Computed values

[r²SCAN] Sc₃PO₃ (P6₃/mmc, hexagonal): volume = 14.0 Å³/atom
[HSE06] Ba₂BiGaO₆ (Fm3̄m, cubic): computed least direct gap = 0.31 eV
[r²SCAN+rVV10] NaAlI₄ (Pmn2₁, orthorhombic): largest longitudinal piezoelectric stress coefficient e = 0.16 C/m²
[r²SCAN] Hf₆N (R3̄, rhombohedral): magnetic moment = 0.00 μB/atom
[r²SCAN] CoSn-type NiIn: formation energy = -0.22 eV/atom [measured: formation enthalpy -47.3 kJ/mol (at 298 K)]
[PET-OMat, harmonic, on a structure that the potential relaxed and DFT didn't] GdOsH₈ (I4mm, tetragonal), element: H: lowest optical phonon at Γ (negative if imaginary) by a learned potential = 65 cm⁻¹, highest phonon at Γ without the LO shift by a learned potential = 2061 cm⁻¹, lowest phonon among the waves that double the cell (negative if imaginary) by a learned potential = -188 cm⁻¹, top of the phonon spectrum by a learned potential = 2061 cm⁻¹
[r²SCAN] RaIn₂O₄ (Fd3̄m, cubic): highest vibration at Γ, without the longitudinal shift = 596 cm⁻¹, frequency of the strongest infrared line = 318 cm⁻¹, share of the strongest infrared line in the strength of all = 79 %, strength of the strongest infrared line = 3473 km/mol per formula unit, strength per volume of all the infrared lines = 37.74 km/mol per Å³
[HSE06] LiSiON (Pca21): computed least direct gap = 7.29 eV
[r²SCAN+rVV10] MnO(H₂AsO₄)(OH) (P2₁, monoclinic): volume = 9.5 Å³/atom
[GGA-PBEsol] DyThN2 (R-3m): mean linear thermal expansion at 300 K in the full quasi-harmonic approximation by PBEsol = 7.3 10⁻⁶/K, absolute value of the mean linear thermal expansion at 300 K by PBEsol = 7.1 10⁻⁶/K
[RPBE against the same mixture] RhIr₃B (P3m1, trigonal), compare: mixture: energy in RPBE above the mixture of its competing phases = 59 meV per atom
[r²SCAN+rVV10] Cs2PbHgBr6 (Fm-3m): electron effective mass = 0.24 m_e
[Boltzmann equation in PET-MAD, on a structure that the potential relaxed and DFT didn't] RbBaSb (P6₃/mmc, hexagonal), temperature: 300: share of the lattice thermal conductivity that is tunnelling between modes at 300 K by the Boltzmann equation in a learned potential = 9 %, share of the heat-carrying phonons' scattering that is by four-phonon collisions at 300 K by the Boltzmann equation in a learned potential = 14 %, free path beyond which half of the heat is carried at 300 K by the Boltzmann equation in a learned potential = 8.9 nm
[PBEsol, at 300 K with vibrations] YbAg2 (Imma): volume at 300 K with vibrations by PBEsol = 21.81 Å³ per atom [measured: volume 22.93 Å³/atom (diffraction)]
[r²SCAN+rVV10] Li₃TiS₃Br (Amm2, orthorhombic): formation energy = -1.57 eV/atom
[HSE06] PdPtI₈ (Pmmm, orthorhombic): computed band gap = 0.00 eV